In experiments on unstrained WSe2 (P63/mmc), the smallest direct gap is 1.62 eV (spectroscopic ellipsometry). When 2H-tungsten diselenide (sheared by +1.2% between the [11-20] and [1-100] axes) is calculated with HSE06+D3, the calculated minimum vertical band gap is 2.039 eV, the ΔE vs. the undeformed cell is 0.783 meV per atom and the shear stress σs is 1.037 GPa. When Rb2AuCuSe2 [C2/m, no. 12] (constrained to the Cs2AuCuSe2 lattice) is calculated with r²SCAN+D3(BJ)-ATM (remark: without LO-TO splitting), the highest Γ-point phonon frequency is 302 cm^-1. We ran SevenNet-l3i5 (machine-learned potential) on SbAlPAs [R3m, no. 160] and found that its enthalpy of formation is -0.2 eV/atom. We ran r2SCAN meta-GGA on Ti3VGa2N2 [P3m1, no. 156] and found that its mass density is 5.995 g/cm3, its ⟨dNN⟩ is 2.222 angstrom, its a is 2.970 angstrom, its c-axis lattice parameter is 13.13 angstrom and its average of the 3 shortest interatomic distances from the V site is 2.025 angstrom. We ran PET-OMat-S (machine-learned potential) on KNaCaSn [F-43m, no. 216] and found that its isotropic aggregate VP is 3.628 km s⁻¹, its aggregate shear-wave velocity VS is 2.188 km s⁻¹ and its Debye temperature (elastic) is 227.9 K. When AlAs (zinc blende, F-43m) is measured, the highest zone-centre phonon is 363 cm⁻¹ (Raman). When B8 aluminum arsenide is calculated with optB88-vdW (remark: without LO-TO splitting), the highest Γ-point phonon frequency is 370 cm^-1. We ran PET-MAD-S 1.6+D3(BJ) (machine-learned potential) on C4F12P2 [P-1, no. 2] (under 0.5 GPa) and found that its softest optical mode frequency at q = 0 (negative if unstable) is 25.47 cm^-1. We ran PET-OMat-S (machine-learned potential) on CdCrF6 [R-3, no. 148] (constrained to the ZnCrF6 lattice) (remark: without LO-TO splitting) and found that its highest Γ-point phonon frequency is 615 cm^-1. When Zn3STe2 [P63mc] is calculated with GGA-PBEsol, the volume is 25 Å³ per atom. We ran GGA-PBEsol on YTiCu2 [P4/mmm, no. 123] (constrained to the YTiRu2 lattice) and found that its density of electronic states g(E) within roughly 0.2 eV on either side of the Fermi level is 1.104 states/eV per atom, its Fermi velocity averaged over the Fermi surface is 2.550 10⁵ m/s, its electron spin polarization in an energy window around EF is 27.54 %, its largest local magnetic moment (spin contribution) is 0.333 μ_B, its orientationally averaged unscreened plasma frequency is 4.155 eV and its free-carrier plasma energy in the ab plane is 4.445 eV. We ran DFT-LDA on HfPdNi2Ge2 [P4mm] (+2% biaxial strain in the (001) plane) and found that its density of electronic states g(E) within roughly 0.2 eV on either side of the Fermi level is 0.921 states/eV per atom, its ΔE vs. the undeformed cell is 4.408 meV per atom and its mean biaxial stress (tension positive) is 2.597 GPa. We ran rVV10 on Tl2Pb2S3 [C2/m, no. 12] (-1% isotropic strain within the (001) plane) (remark: without LO-TO splitting) and found that its highest Γ-point phonon frequency is 237 cm^-1. As measured, Al0.75Ga0.25N (alloy, wurtzite, P63mc) has a band gap of 5.25 eV (film, 300 K, deep-UV photoluminescence). We ran r2SCAN meta-GGA on GaAl3N4 [Cm, no. 8] ((001) in-plane biaxial strain of -1.5%, no out-of-plane cell relaxation) and found that its calculated energy band gap is 4.4 eV. When Sn5PbTe6 [P-31m, no. 162] is calculated with GGA-PBEsol, the calculated energy band gap is 0.0 eV. When AlB4P3As2 [R3m, no. 160] is calculated with SG4, the B0 is 130 GPa. When LiNbSeO6 [R3, no. 146] is calculated with GGA-PBEsol, the B0 is 128 GPa.